DFT results

Experimentally, TlBr (Pm-3m) has a smallest direct gap of 3.02 eV (CsCl structure, 4.2 K, X6+ to X6-).
Task: estimate the QSGW with the vertex result for CsCl-type thallous bromide (lattice parameters and atomic positions from r2SCAN+rVV10).
Answer: theoretical minimum direct band gap 3.52 eV

Task: estimate the r2SCAN+rVV10 result for Be4Si2O7(OH)2 (space group Cmc21).
Answer: theoretical minimum direct band gap 6.85 eV

Task: estimate the r2SCAN0 result for K3NaSn3Se8 (space group #125) (lattice parameters and atomic positions from r2SCAN+rVV10).
Answer: theoretical minimum direct band gap 3.29 eV

As measured, CsIO3 (R3m) has a band gap of 4.2 eV (powder).
Q: What does r2SCANh give for caesium iodate (CsIO3) (space group #160) (r2SCAN-optimized structure)?
A: The theoretical minimum direct band gap is 4.20 eV.

As measured, BiOCl (P4/nmm) has a smallest direct gap of 3.5 eV (298 K, optical absorption).
Task: estimate the G₀W₀@r2SCAN, plus r2SCAN's shift by spin-orbit coupling result for matlockite-type bismuthyl chloride (lattice parameters and atomic positions from r2SCAN+rVV10).
Answer: theoretical minimum direct band gap 4.00 eV

As measured, Cu2ZnSiS4 (Pmn21) has a smallest direct gap of 3.48 eV (wurtz-stannite, single crystal, E parallel to c, extrapolated to 0 K, piezoreflectance).
Q: What does rVV10 give for wurtz-stannite CZSiS?
A: The theoretical minimum direct band gap is 1.06 eV.

Q: What does revTPSS give for CaCl2-type calcium dibromide (space group #58)?
A: The theoretical minimum direct band gap is 4.92 eV.

As measured, Ga2O3 (C2/m) has a smallest direct gap of 4.9 eV (β, ARPES).
Task: estimate the PBE0 result for β-gallia (r2SCAN-optimized structure).
Answer: theoretical minimum direct band gap 4.90 eV

In experiments on B4C (R-3m), the band gap is 2.0 eV (icosahedral).
Q: What does r2SCAN+D4 give for rhombohedral tetraboron carbide?
A: The theoretical minimum direct band gap is 1.83 eV.

Task: estimate the vdW-DF3-opt2 result for Rb2ZrF6 (space group P-3m1).
Answer: theoretical minimum direct band gap 6.88 eV

Task: estimate the PBEsol result for InI (space group Cmcm).
Answer: theoretical minimum direct band gap 0.94 eV

When Zr3N4 (I-43d) is measured, the band gap is 1.6 eV (cubic Th3P4 type, direct; spectroscopy combined with theory, soft X-ray spectroscopy).
Q: What does HSE06 give for Th3P4-type trizirconium tetranitride (r2SCAN-optimized structure)?
A: The theoretical minimum direct band gap is 1.56 eV.